First-principles data

ScGaN2 in #166, uniaxial strain ∥ [0001]: -0.75%
functional: DFT (PBE)
theoretical band gap Eg: 1.45 eV

Pb3Sn2Se2Te3 in #107
functional: HSE06 hybrid DFT
theoretical band gap Eg: 0.44 eV

TiSiO4 in C2
functional: HSE06+D3(BJ)-ATM
theoretical band gap Eg: 5.66 eV

MoReS3Se, atomically thin sheet
functional: r2SCAN meta-GGA
theoretical band gap Eg: 0.00 eV

NbTi3Si4 in #47
functional: DFT (PBEsol)
theoretical band gap Eg: 0.00 eV

In4Al2P3Sb3 in Cm, -1.5% biaxial strain in the (001) plane
functional: HSE06 hybrid DFT
theoretical band gap Eg: 0.85 eV

antifluorite K2Te
functional: GW (G0W0@PBE)
theoretical band gap Eg: 3.94 eV

wurtzite GaSb in #186, biaxially strained by +0.5% in the (0001) plane
functional: vdW-DF-C09
theoretical band gap Eg: 0.00 eV
observed: GaSb (P63mc): band gap = 0.84 eV (nanostructure, monochromated valence EELS onset)